Calculated properties

hexagonal carborundum (space group #194) by r2SCANh => ε_∞ 7.61, lowest optical phonon frequency at Γ 150 1/cm, wavenumber of the highest vibrational mode at the Brillouin zone center with TO–LO splitting 908 1/cm; vs experiment: SiC (F-43m): electronic permittivity 6.52
tetragonal K2SnTe5 (space group #140) by r2SCAN => modulus of rigidity 11 GPa, modulus of elasticity in tension 27 GPa
tetragonal iron(III) arsenate (space group #109) by r2SCAN+U => mass per unit volume 5.47 g cm⁻³, energy above the lowest-energy combination of other phases 64 meV atom⁻¹; vs experiment: FeAsO4 (monoclinic, P21/c): density 4.32 g/cm³ (single crystal, specific gravity)
cubic Hf4CN3(100) surface (space group #221) by r2SCAN => surface energy γ 1.69 J/m²
cubic MgHg3Te4 (space group #215), temperature: 600, bands: hse06, carriers: holes, doping: 19 by strained cells' stresses (r2SCAN+rVV10) => longitudinal elastic stiffness given to AMSET 59 GPa
tetragonal Mo4ReSi3(411) surface (space group #140) by r2SCAN => work function Φ 4.49 eV
orthorhombic Li3Ta3OS2F12 (space group #63) by r2SCANh => calculated energy band gap 3.73 eV
monoclinic Cd2AsBr (space group #10) by r2SCAN+rVV10 => mean atomic volume 28.5 Å^3/atom
orthorhombic Sn2Ge3SiO12 (space group #35) by r2SCAN => formation enthalpy -1.95 eV per atom
orthorhombic Na2Ca(O2)2 (space group #71) by HSE06 => calculated energy band gap 3.85 eV
ScBeCF (space group R-3m) by rev-vdW-DF2 => mean atomic volume 10.5 Å^3/atom
scrutinyite (plumbic oxide) by r2SCAN+rVV10 => light transmittance τ_v of a layer of thickness 10 nm under daylight illumination 70 %, plasmonic FOM (−Re ε/Im ε) at 1550 nm 0.00, reflectance (1550 nm) 22 %, absolute reflectance anisotropy between polarizations at 1550 nm 3 points
rhombohedral HoCu3CrTi3O12 (space group #148) by r2SCAN+U => modulus of rigidity 124 GPa, modulus of elasticity in tension 316 GPa
trigonal Li3TlF6 (space group #159) by HSE06 => calculated energy band gap 5.21 eV
orthorhombic Nb3CN(013) surface (space group #70) by r2SCAN => surface energy γ 1.98 J/m²
trigonal Ho3N2 (space group #164) by r2SCAN => room-temperature resistivity 25.2 μΩ·cm